First-principles data

CuMg3O4 (space group Pm-3m), +0.5% (001) biaxial strain
functional: DFT-LDA
electronic density of states near the Fermi level (within about 0.2 eV): 0.171 states/eV per atom

Ni4NbZrSi4 (space group Cmmm)
functional: DFT (PBE)
electronic density of states near the Fermi level (within about 0.2 eV): 0.612 states/eV per atom

As2CuMn3 (space group P4mm), +3.6% axial strain in the [110] direction
functional: DFT (PBEsol)
electronic density of states near the Fermi level (within about 0.2 eV): 0.628 states/eV per atom
spin polarization near E_F: -52.26 %
largest atomic spin magnetic moment: 3.134 μ_B
ΔE vs. the undeformed cell: 8.371 meV/atom
stress along the uniaxial loading direction (positive for tension): 5.534 GPa

Dy2KRbS4 (space group C2/m), -3% (001) biaxial strain
functional: DFT (PBE)
electronic density of states near the Fermi level (within about 0.2 eV): 1.195 states/eV per atom
spin polarization near E_F: -100 %
largest atomic spin magnetic moment: 4.814 μ_B
ΔE vs. the undeformed cell: 14.42 meV/atom
⟨σ_∥⟩ (tension positive): -2.998 GPa

ordered TaAs0.5P0.5 (space group Imm2), -2% (001) biaxial strain
functional: vdW-DF-C09
electronic density of states near the Fermi level (within about 0.2 eV): 0.133 states/eV per atom
ΔE vs. the undeformed cell: 15.39 meV/atom
⟨σ_∥⟩ (tension positive): -7.543 GPa

TiS (space group P63/mmc), +1% uniaxial strain along [0001], other dimensions held
functional: optB88-vdW
electronic density of states near the Fermi level (within about 0.2 eV): 0.608 states/eV per atom
average Fermi velocity: 2.590 10⁵ m/s

C2TaTi (space group P4/mmm)
functional: DFT (PBE)
electronic density of states near the Fermi level (within about 0.2 eV): 0.301 states/eV per atom
average Fermi velocity: 6.730 10⁵ m/s

ordered CdSe0.25Te0.75 (space group R-3m)
functional: PW91
electronic density of states near the Fermi level (within about 0.2 eV): 0.353 states/eV per atom

CoNi4Al5 (space group P4/mmm), +1% uniaxial strain along [100], other dimensions held
functional: r2SCAN meta-GGA
electronic density of states near the Fermi level (within about 0.2 eV): 0.452 states/eV per atom

CHfSiSn (space group R3m)
functional: rVV10
electronic density of states near the Fermi level (within about 0.2 eV): 0.557 states/eV per atom
average Fermi velocity: 3.567 10⁵ m/s

CsCl-type RuTi
functional: PW91
electronic density of states near the Fermi level (within about 0.2 eV): 0.277 states/eV per atom
average Fermi velocity: 6.331 10⁵ m/s

CoFe (space group Amm2), +2.4% (100) biaxial strain
functional: DFT (PBEsol)
electronic density of states near the Fermi level (within about 0.2 eV): 0.941 states/eV per atom
spin polarization near E_F: -62.57 %
largest atomic spin magnetic moment: 2.651 μ_B
⟨σ_∥⟩ (tension positive): 8.784 GPa
experimental value: unstrained CoFe (Pm-3m): ordered moment 2.9 μB (for Fe, ordered alloy, neutron diffraction and magnetometer)

Au2Sn (space group P63/mmc)
functional: DFT (PBEsol)
electronic density of states near the Fermi level (within about 0.2 eV): 0.312 states/eV per atom

LuRu3C (space group Pm-3m), +2.4% biaxial strain in the (110) plane, other dimensions held
functional: r²SCAN+SOC
electronic density of states near the Fermi level (within about 0.2 eV): 0.642 states/eV per atom

AuBSe2 (space group P3m1), -1.5% biaxial strain in the (0001) plane
functional: WC
electronic density of states near the Fermi level (within about 0.2 eV): 0.233 states/eV per atom

TiSnSe4, sheet, on the lattice of HfSnSe4
functional: DFT (PBEsol)
remark: doubtful
electronic density of states near the Fermi level (within about 0.2 eV): 0.268 states/eV per atom

Ni4SiTi3 (space group Pm)
functional: DFT (PBE)
remark: doubtful
electronic density of states near the Fermi level (within about 0.2 eV): 0.539 states/eV per atom

AsGaInSb (space group P3m1)
functional: SCAN
electronic density of states near the Fermi level (within about 0.2 eV): 0.108 states/eV per atom

Co2GeRu2Si (space group P-6m2), at p = 4 GPa
functional: DFT (PBE)
electronic density of states near the Fermi level (within about 0.2 eV): 1.366 states/eV per atom
spin polarization near E_F: -8.88 %
largest atomic spin magnetic moment: 0.115 μ_B

L12 Ni3Fe (space group Pm-3m), +2% biaxial strain in the (001) plane
functional: DFT-LDA
electronic density of states near the Fermi level (within about 0.2 eV): 0.831 states/eV per atom
spin polarization near E_F: -60.59 %
largest atomic spin magnetic moment: 2.775 μ_B
experimental value: unstrained Ni3Fe (Pm-3m): ordered moment 2.75 μB (for Fe, neutron diffraction)

Au4Li (space group R-3m), (0001)-plane biaxial strain: -1.5%, cell clamped out of plane
functional: DFT (PBE)
electronic density of states near the Fermi level (within about 0.2 eV): 0.273 states/eV per atom
ΔE vs. the undeformed cell: 7.008 meV/atom
⟨σ_∥⟩ (tension positive): -4.207 GPa

CGeSSn (space group R3m)
functional: r2SCAN meta-GGA
electronic density of states near the Fermi level (within about 0.2 eV): 0.249 states/eV per atom
average Fermi velocity: 7.409 10⁵ m/s

CoNiRuSi6 (space group P3m1), (0001)-plane biaxial strain: +1.5%, cell clamped out of plane
functional: optB88-vdW
electronic density of states near the Fermi level (within about 0.2 eV): 0.391 states/eV per atom

ordered W0.5Mo0.5N (space group P63/mmc), -1.6% (0001) biaxial strain
functional: rSCAN
electronic density of states near the Fermi level (within about 0.2 eV): 0.327 states/eV per atom

BaFe2HfSi2 (space group P4mm), +1.6% (100) biaxial strain
functional: r²SCAN+rVV10
electronic density of states near the Fermi level (within about 0.2 eV): 0.683 states/eV per atom

MoP3TaW (space group P3m1)
functional: r2SCAN meta-GGA
electronic density of states near the Fermi level (within about 0.2 eV): 0.427 states/eV per atom

TiHfCN (space group P4/mmm), +1.5% biaxial strain in the (001) plane
functional: DFT (PBEsol)
electronic density of states near the Fermi level (within about 0.2 eV): 0.300 states/eV per atom
average Fermi velocity: 6.590 10⁵ m/s

Ir3Ru4 (space group R-3m)
functional: DFT-LDA
electronic density of states near the Fermi level (within about 0.2 eV): 0.920 states/eV per atom

hcp Cd
functional: DFT (PBEsol)
electronic density of states near the Fermi level (within about 0.2 eV): 0.228 states/eV per atom
average Fermi velocity: 13.89 10⁵ m/s

InNPr3 (space group Pm-3m), +1.6% (001) biaxial strain
functional: DFT (PBEsol)
electronic density of states near the Fermi level (within about 0.2 eV): 4.886 states/eV per atom
spin polarization near E_F: 88.02 %
largest atomic spin magnetic moment: 2.009 μ_B
ΔE vs. the undeformed cell: 1.998 meV/atom
⟨σ_∥⟩ (tension positive): 2.096 GPa

Au2Na (space group Fd-3m)
functional: DFT (PBE)
electronic density of states near the Fermi level (within about 0.2 eV): 0.229 states/eV per atom

Fe2Mn (space group P-3m1)
functional: DFT (PBEsol)
electronic density of states near the Fermi level (within about 0.2 eV): 1.185 states/eV per atom
spin polarization near E_F: 52.37 %
largest atomic spin magnetic moment: 2.094 μ_B